Computed values

r²SCAN+D3(BJ) gives KGaSn (P63/mmc, hexagonal) a calculated smallest direct gap of 0.318 eV. HISS predicts that Pb5S2Se2Te (R3m, rhombohedral) has a calculated band gap of 0.94 eV. HSE06 hybrid DFT predicts that LaCoGa3 (I4mm) (on the lattice of LaCoSi3) has a density of states within about 0.2 eV of the Fermi level of 0.538 states/eV per atom. LDA+U gives Eu2AgMg (Amm2, orthorhombic) a density of states within about 0.2 eV of the Fermi level of 0.755 states/eV per atom, a mean Fermi velocity of 3.700 10⁵ m/s, a spin polarisation near the Fermi level of 11.18 % and a largest spin moment on one atom of 6.811 μB. rev-vdW-DF2 gives BaAg2Si2 (I4/mmm, tetragonal) (remark: without LO-TO splitting) a highest zone-center phonon frequency of 343 cm⁻¹. DD-r²SCANH gives tetragonal AgGaS2 ([001] axis strained uniaxially by +0.75%) a calculated smallest direct gap of 2.614 eV. Experiment gives unstrained AgGaS2 (I-42d) a band gap of 2.73 eV. r2SCAN meta-GGA predicts that TaMoW2 (Fm-3m, cubic) has an electrons' mean free path at 300 K of 19.33 nm. r²SCAN+D3(BJ) predicts that CdI2-type HfS2 (at a pressure of 3 GPa) has a calculated band gap of 1.02 eV. In experiments on HfS2 (P-3m1) at ambient pressure, the band gap is 1.96 eV (indirect). r2SCAN meta-GGA predicts that TaRu2Si (P4/mmm, tetragonal) has a volume of 14.0 Å³ per atom. r2SCAN meta-GGA gives ordered Mg0.5Hg0.5S (I-42d, tetragonal) (remark: without LO-TO splitting) a highest zone-center phonon frequency of 356 cm⁻¹. WC predicts that Si3GeSn2 (P3m1, trigonal) has a volume of 25.0 Å³ per atom. r2SCAN meta-GGA gives CsWBr6 (R-3m, rhombohedral) (+3% (0001) biaxial strain) a density of states within about 0.2 eV of the Fermi level of 1.411 states/eV per atom, an energy relative to the unstrained cell of 3.943 meV/atom and a mean in-plane stress, positive in tension of 0.477 GPa. HSE06+BSE predicts that Al2S3 (P3m1, trigonal) (at the lattice parameters of Al2Se3) has a binding energy of the lowest direct exciton of 0.471 eV and a refractive index at 589 nm with excitons of 2.388. HSE06 hybrid DFT predicts that Ta3W2Ru (P4/mmm, tetragonal) has a formation energy of -0.31 eV per atom. HSE06 hybrid DFT predicts that Tl2HgSiSe4 (I-42m, tetragonal) has a calculated band gap of 1.45 eV. HSE06 hybrid DFT predicts that HfAuCu4 (F-43m, cubic) (remark: without LO-TO splitting) has a highest zone-center phonon frequency of 326 cm⁻¹.